First-principles data

We ran DFT-r2SCAN on Ru2Al3 in I4/mmm (-1.5% biaxial strain in the (110) plane) and found that its lowest zone-center optical phonon frequency (negative if imaginary) is 146.2 1/cm.

We ran DFT-HSE06 on V2Al3 in C2/m and found that its calculated energy band gap is 0.0 eV.

We ran DFT-r2SCAN on BiSb₃Se₄Te₂ in Cm (remark: doubtful: it includes the strain energy of another functional's geometry) and found that its ΔEf is -0.3 eV/atom.

When NiCo₃Nb₂Si₄ in C222 is calculated with DFT-PBEsol, the average distance between Co and its 4 nearest neighbours is 2.205 Å.

We ran DFT-PBEsol on CuV₂C in R-3m and found that its intrinsic resistivity at 300 K is 30 uOhm cm.

We ran SCAN on B₃P₂Sb in P3m1 ((0001)-plane biaxial strain: +1%) and found that its calculated energy band gap is 0.5 eV.

When Ga₂Cu₂STe₃ in C2 is calculated with DFT-HSE06, the calculated min. direct gap is 1.451 eV.

When SnTiO₄ in I-4m2 is calculated with rigid-ion Morse (force field), the mean atomic volume is 12 Å^3/atom.

We ran PBEsol+DMFT on RhCaSi₅ in P4/mmm and found that its largest persistent d-electron local moment in the paramagnet is 0.014 μB, its largest instantaneous d-shell magnetic moment is 1.148 μB and its quasiparticle mass enhancement is 1.010.

We ran DFT-PBEsol on GaIrTaLi in F-43m and found that its single-crystal elastic constant C44 is 138.9 GPa, its Poisson's ratio (Voigt–Reuss–Hill average) is 0.295, its longitudinal wave speed cL in a polycrystal is 4.911 km s⁻¹, its vt (polycrystal) is 2.648 km s⁻¹ and its Debye temperature (elastic) is 363.9 K.

We ran DFT-r2SCAN on VLaNaO₄ in P4/nmm (under uniaxial strain of -1.5% in the [001] direction) (remark: not the ground state) and found that its net magnetic moment μ is 0.1 μB per atom.

When PtCoSi₄ in R-3m is calculated with DFT (LDA), the calculated energy band gap is 0.0 eV.

We ran DFT-PBEsol on YScCdAg in P4mm and found that its mean atomic volume is 22 Å^3/atom.

Experimentally, Al2S3 (P61) has a formation enthalpy of -172.9 kcal/mol (298 K, combustion microbomb calorimetry). When Al₂S₃ in I4₁md is calculated with DFT-PBEsol, the ΔEf is -1.0 eV/atom.

We ran DFT-PBEsol on Hg₂PdRb₂Cl₈ in C2/m (applied [010]–[001] shear of +1.5%) and found that its strain energy per atom is -0.015 meV per atom and its tangential stress is 0.025 GPa.

We ran MS-PBEl on Cd₂K₂OSe₂ in C2/m ((010)-plane biaxial strain: -3%) and found that its mean atomic volume is 26 Å^3/atom.

We ran DFT-HSE06 on NbCaNO₂ in P4mm and found that its ΔEf is -2.4 eV/atom.

When Mg₂Ca₂AsS₂Cl in Imm2 is calculated with r²SCAN+D3(BJ)-ATM, the average high-frequency dielectric constant is 5.326 and the n_avg (long-wavelength limit, mean over directions) is 2.308.

When CN in Pnnm (under uniaxial strain of +1% in the [010] direction) is calculated with optB88-vdW, the mean atomic volume is 6 Å^3/atom.

When AgCoNb in P6₃/mmc is calculated with DFT-r2SCAN, the ΔEf is 0.3 eV/atom.

We ran DFT-PBEsol on Mg₃BeO₄ in I-42m and found that its ΔEf is -2.6 eV/atom.

When TiAlB4 in P6/mmm (2 + 2 superlattice) is calculated with DFT-PBEsol, the phonon-limited in-plane resistivity ρab at 300 K is 9.946 uOhm cm, the e-ph resistivity at 300 K (I ∥ c) is 17.39 uOhm cm, the λ is 0.314 and the electron MFP at 300 K is 14.52 nm.

We ran WC on MnCo5Pd2 in I4/mmm and found that its average DOS within approximately ±0.2 eV of the Fermi level is 1.077 states/eV per atom, its near-EF spin polarization is -59.30 % and its maximum site-projected spin moment is 3.213 μB.

We ran DFT-HSE06 on BiNiHf in F-43m ((110)-plane biaxial strain: -1.5%) (remark: without LO-TO splitting) and found that its maximum zone-center phonon frequency (no LO-TO splitting) is 202 1/cm.

We ran DFT-HSE06 on HfZrO4 in I-4m2 (+1.5% biaxial strain in the (001) plane) and found that its calculated energy band gap is 5.5 eV.

When SnCdCuAgSeS₃ in P1 ((010)-plane biaxial strain: +1.5%) is calculated with DFT-r2SCAN, the lowest zone-center optical phonon frequency (negative if imaginary) is 43.81 1/cm.

We ran rVV10 on HfSn₂SiO₆ in R3 and found that its ΔEf is -2.4 eV/atom.

When rhombohedral Bi (uniaxially strained by +3% along [1-100], zero transverse strain) is calculated with DFT-PBEsol, the average DOS within approximately ±0.2 eV of the Fermi level is 0.102 states/eV per atom, the strain energy per atom is 7.146 meV per atom and the uniaxial stress (tension positive) is 2.157 GPa.

Experimentally, unstrained MgO (Fm-3m) has a band gap of 7.8 eV. When rock-salt MgO (under uniaxial strain of +1% in the [001] direction) is calculated with CAM-B3LYP, the calculated energy band gap is 9.9 eV.

We ran DFT-PBEsol on Al₂FeSi in P6₃/mmc and found that its average DOS within approximately ±0.2 eV of the Fermi level is 0.360 states/eV per atom.

We ran DFT (LDA) on NaCsCl₂ in P4/nmm and found that its lowest zone-center optical phonon frequency (negative if imaginary) is 27.79 1/cm.

When Pt₃Mg₂As in R-3m (cell parameters taken from Mg₂Ni₃As) is calculated with SevenNet-0 (machine-learned potential), the lowest zone-center optical phonon frequency (negative if imaginary) is -93.36 1/cm.